{"formula": "Ag2Se (010)", "sg": "Cmcm", "case": "film thickness 11.6 Å", "xc": "DFT (PBE)", "VBM depth below vacuum [eV]": 5.13}
{"formula": "TiS3", "sg": "P21/m", "case": "freestanding sheet, 1 monolayer", "xc": "revPBE", "computed band gap [eV]": 0.33, "experiment": "bulk TiS3 (P21/m): band gap = 1.07 eV (optical absorption)"}
{"formula": "NbWTa2S6Se2", "sg": "Pm", "xc": "PBE+D3(BJ)", "volume per atom [A^3/atom]": 19.2}
{"formula": "PdAu", "sg": "R-3m", "case": "(11-20) surface, 10.1 Å film", "xc": "DFT (PBE)", "work function [eV]": 5.04}
{"formula": "V2NbN3", "sg": "P-6m2", "case": "neutral Nb vacancy (Vac_Nb), periodic cell with 24 atoms", "xc": "DFT (PBE)", "average outward displacement of the defect's nearest neighbors [Å]": 0.059, "largest displacement of a host atom [Å]": 0.102}
{"formula": "SnSSe", "sg": "Pmn21", "xc": "PBE+D3(BJ)", "computed band gap [eV]": 0.56, "experiment": "SnSSe (alloy, P-3m1): band gap = 1.59 eV (nanostructure, diffuse reflectance)"}
{"formula": "ordered Cd0.8Hg0.2Te (100)", "sg": "Imm2", "case": "film thickness 9.2 Å", "xc": "DFT (PBEsol)", "nearest-neighbor distance averaged over all atoms [Å]": 2.772, "slab thickness between the outermost nuclei [Å]": 7.438, "shortest interatomic distance [Å]": 2.762}
{"formula": "AuCuIn", "sg": "Cmcm", "xc": "PBE+D3(BJ)", "N(E) within ~0.2 eV of EF [states/eV per atom]": 0.277}
{"formula": "Zr2CO", "sg": "R-3m", "xc": "DFT (PBE)", "computed band gap [eV]": 0.00}
{"formula": "Ta2NbGe6", "sg": "C222", "xc": "DFT-LDA", "remark": "doubtful: it includes the strain energy of another functional's geometry", "formation energy from the elements [eV atom⁻¹]": -0.34}
{"formula": "ordered Mg0.5Cd0.5Te (11-20)", "sg": "R3m", "case": "film thickness 4.6 Å", "xc": "DFT (PBE)", "VBM depth below vacuum [eV]": 5.68}
{"formula": "CoCu4", "sg": "C2/m", "xc": "DFT (PBE)", "computed band gap [eV]": 0.00}
{"formula": "perovskite-type ScRh3B", "case": "C at the B position (C_B), 25% C-doped", "xc": "LAK", "N(E) within ~0.4 eV of EF [states/eV per atom]": 0.451}
{"formula": "ZrGe3O8", "sg": "P2/m", "xc": "rigid-ion Morse (force field)", "volume per atom [A^3/atom]": 10.2}
{"formula": "Li2H2SeO5", "sg": "P21", "xc": "DFT (PBEsol)", "unit-cell parameter a [Å]": 5.625, "b lattice parameter [Å]": 4.943, "unit-cell parameter c [Å]": 8.449, "mass density [g cm⁻³]": 2.584, "nearest-neighbor distance averaged over all atoms [Å]": 1.515, "β angle of the conventional unit cell [deg]": 107.0, "experiment": "a = 5.586, b = 5.009, c = 8.435 Å (single crystal, 100 K, single-crystal X-ray diffraction, on the paper's own axes), density = 2.565 g/cm³"}
{"formula": "ordered Mg0.5Zn0.5F2 (100)", "sg": "P-421m", "case": "film thickness 9.5 Å", "xc": "HSE06 hybrid DFT", "VBM depth below vacuum [eV]": 10.62}